{"formula": "SnPbTi₂O₆", "sg": "No. 107", "xc": "MACE-MPA-0 (machine-learned potential)", "E_f [eV atom⁻¹]": -2.5}
{"formula": "Hf₂IrAl₃", "sg": "No. 194", "case": "platinum substituting for iridium (PtIr), 1/6 substitution", "xc": "DFT-PBEsol", "ΔE_sub [eV]": -0.3}
{"formula": "Nb₂Mo₂O₁₁", "sg": "No. 166", "xc": "optB86b-vdW", "remark": "doubtful: it includes the strain energy of another functional's geometry", "E_f [eV atom⁻¹]": -2.4}
{"formula": "La₈PtAu₂", "sg": "No. 12", "xc": "DFT (r2SCAN)", "volume per atom [Å3/atom]": 31}
{"formula": "TaMoCo₅Al", "sg": "No. 38", "case": "neutral cobalt vacancy (VCo) (site 3 of 3), 32-atom simulation cell", "xc": "DFT (r2SCAN)", "density of states within about 0.4 eV of the Fermi energy [states/eV per atom]": 0.771}
{"formula": "Mn₂Ge", "sg": "No. 194", "xc": "PBEsol+DMFT", "largest local d moment surviving at long times in the paramagnet [Bohr magnetons]": 2.647, "max. d-shell μ_inst [Bohr magnetons]": 3.025}
{"formula": "VRh", "case": "(001) film, about 13 Å thick (on the ordered crystal's own axes), with Ru for the outermost Rh", "xc": "DFT-PBEsol", "density of states within about 0.2 eV of the Fermi energy [states/eV per atom]": 1.210}
{"formula": "V₃W₃N₄", "sg": "No. 99", "case": "neutral tungsten vacancy (Vac_W) (site 3 of 3), pure-element reservoirs, 40-atom supercell", "xc": "r2SCAN-L", "remark": "doubtful: it includes the strain energy of another functional's geometry", "defect formation energy [eV]": -0.8}
{"formula": "Sn2Ge4SeTe5", "sg": "P1", "case": "neutral Te vacancy (site 5 of 5), 24-atom cell", "xc": "WC", "computed HOMO-LUMO gap [eV]": 0.000}
{"formula": "VGeO₄", "sg": "No. 109", "xc": "hybrid DFT (HSE06)", "volume per atom [Å3/atom]": 9}
{"formula": "YMnAlS4", "sg": "Imma", "case": "Ge substituting for Al, 1 in 4", "xc": "DFT-PBEsol", "remark": "not the ground state; doubtful: the moment doesn't fit the electron count, so bands are partly filled on this k-mesh", "density of states within about 0.4 eV of the Fermi energy [states/eV per atom]": 0.182, "spin polarization around the Fermi energy [%]": 52.75, "total spin magnetic moment of the cell [Bohr magnetons]": 18.89, "largest local spin magnetic moment μ_spin [Bohr magnetons]": 4.198}
{"formula": "CrFe3Co8", "sg": "Cm", "xc": "MEAM (force field)", "volume per atom [Å3/atom]": 11}
{"formula": "PdZn₅(010)", "sg": "No. 38", "case": "slab thickness = 5.6 Å", "xc": "MACE-MPA-0 (machine-learned potential)", "surface formation energy [J/m^2]": 0.8}
{"formula": "famatinite-type Cu₃SbSe₄", "xc": "DFT-PBEsol", "volume per atom [Å3/atom]": 22, "experimental value": "volume = 22.59 Å³/atom (diffraction)"}
{"formula": "V₈Au(110)", "sg": "No. 139", "case": "slab thickness = 18.8 Å", "xc": "DFT-PBEsol", "surface formation energy [J/m^2]": 3.3}
{"formula": "Sr₆PtBi₂(101̄0)", "sg": "No. 189", "case": "slab thickness = 15.2 Å", "xc": "DFT (r2SCAN)", "computed E_gap [eV]": 0.0}
{"formula": "Pt₄Ni₅(110)", "sg": "No. 12", "case": "slab thickness = 13.3 Å", "xc": "SevenNet-l3i5 (machine-learned potential)", "surface formation energy [J/m^2]": 2.1}
{"formula": "Ba3Ga4Si2", "sg": "C2/m", "case": "(110) surface, 16.2 Å film", "xc": "hybrid DFT (HSE06)", "work function Φ [eV]": 3.0}
{"formula": "Zr₄RuN₂", "sg": "No. 63", "case": "titanium substituting for zirconium (TiZr) (next to 2 N and 2 Ru), 1/16 substitution", "xc": "r2SCAN+SOC", "ΔE_sub [eV]": 0.3}
{"formula": "HfZrMo₄O₁₆", "sg": "No. 12", "xc": "rev-vdW-DF2", "harmonic mean of the directional hole effective masses [m0]": 2.346, "enthalpy of mixing ΔH_mix from the C2/m end members ZrMo₂O₈ and HfMo₂O₈ [meV per atom]": 0.049}
{"formula": "Ru2Al3", "sg": "I4/mmm", "case": "Au substituting for Ru, 1 in 18", "xc": "GAM", "remark": "doubtful: it includes the strain energy of another functional's geometry", "ΔE_sub [eV]": 1.1}
{"formula": "WPt2Cu", "sg": "P4/mmm", "xc": "EAM (force field)", "isotropic shear modulus μ (Hill approximation) [GPa]": 47.88, "E_VRH [GPa]": 132.4, "stiffness matrix element C11 [GPa]": 291.2, "stiffness matrix element C12 [GPa]": 104.3, "stiffness matrix element C13 [GPa]": 170.7, "stiffness matrix element C33 [GPa]": 216.4}
{"formula": "Ir₂Ni₄GaSi", "sg": "No. 115", "case": "arsenic substituting for silicon (AsSi), 1/4 substitution", "xc": "DFT (r2SCAN)", "density of states within about 0.4 eV of the Fermi energy [states/eV per atom]": 0.751, "spin polarization around the Fermi energy [%]": -47.62, "total spin magnetic moment of the cell [Bohr magnetons]": 9.727, "largest local spin magnetic moment μ_spin [Bohr magnetons]": 0.805}
{"formula": "inverse Heusler Mn₂CoGa(110)", "sg": "No. 216", "case": "slab thickness = 6.0 Å", "xc": "HISS", "remark": "doubtful", "work function Φ [eV]": 4.5}